UGe3 in Pm-3m
functional: TM
cell volume per atom: 18 Å³ per atom
measured: volume = 18.60 Å³/atom (diffraction)

InGa5P2Sb4 in P3m1
functional: MACE-MPA-0 (machine-learned potential)
lowest ω_opt(Γ) (< 0 if imaginary): 27.16 cm-1

MgPo in F-43m
functional: LDA
formation energy: -0.5 eV atom⁻¹

Fr3RbCu4 in Pmmm
functional: r²SCAN0
cell volume per atom: 42 Å³ per atom